Simulation summary

formula; symmetry; case; method; volume per atom [Å³/atom]; measured
Ru-Ag-Cu compound RuAgCu2; P3m1; -; vdW-DF2; 15.3; -
MgZn2S3 (magnesium zinc sulfide); P3m1; -; r²SCAN+D3(BJ); 20.2; -
C; R-3m; -1.5% biaxial strain in the (0001) plane; optB88-vdW; 8.8; unstrained C (Fd-3m): volume = 5.67 Å³/atom (diffraction)
KI (potassium iodide); Fm-3m; at 1 GPa; PBEsol; 40.3; KI (Fm-3m) at ambient pressure: volume = 44.09 Å³/atom (diffraction)
bct In; -; uniaxial [100] strain of +3%; r²SCAN; 26.4; unstrained In (I4/mmm): volume = 26.14 Å³/atom (diffraction)
HfZrTi2N4; P4/mmm; -; r²SCAN; 10.8; -
Ta3Al5; P4/mmm; -; r²SCAN; 16.1; -
AlB2-type YB2; -; at 12 GPa; PBEsol; 11.1; YB2 (P6/mmm) at ambient pressure: volume = 12.12 Å³/atom (diffraction)
fcc Ca; -; -; PET-OMAD-S (machine-learned potential); 40.5; volume = 43.93 Å³/atom (298 K, diffraction)
Co-Pt-Ni-Al compound CoPtNiAl3; P4mm; -; PBEsol; 12.4; -
CuAu-ordered GaAlAs2; P-4m2; -2.4% uniaxial strain along [001]; PBE+D3(BJ); 22.8; -
w-BN; P63mc; -; PET-OMAD-S (machine-learned potential); 5.9; BN (F-43m): volume = 5.91 Å³/atom (diffraction)
Tl2SiF6; Fm-3m; -; PBE; 17.7; -
Ru-Ir compound RuIr; P-6m2; -; PBEsol; 13.7; -
InAlP2 (indium aluminum phosphide); P3m1; -1.5% (0001) biaxial strain; PBE; 23.0; -
cubic GeS; Fm-3m; -; PBEsol; 19.0; GeS (Pnma): volume = 20.54 Å³/atom (diffraction)
SnSi5 (tin silicide); I-4m2; -; PET-MAD-S 1.6 (machine-learned potential); 22.3; -
zinc-blende AlAs; F-43m; -1% uniaxial strain along [111]; PBEsol; 22.8; unstrained AlAs (F-43m): volume = 22.67 Å³/atom (diffraction)
GaSrGeH; P3m1; +1% (0001) biaxial strain; vdW-DF-C09; 19.2; -
bcc K; -; uniaxial [110] strain of -1%; LDA; 58.5; unstrained K (Im-3m): volume = 71.77 Å³/atom (66 K, diffraction)
B2 MgAg; Pm-3m; -; PBEsol; 17.7; volume = 18.16 Å³/atom (diffraction)
cubic Mg2Ge; -; -; MS2; 21.5; -
Ba2ZnN2; I4/mmm; -; TPSS; 22.5; volume = 22.51 Å³/atom (diffraction)
lonsdaleite Ge; -; at 3 GPa; Tersoff (force field); 21.8; Ge (Fd-3m) at ambient pressure: volume = 22.64 Å³/atom (298 K, diffraction)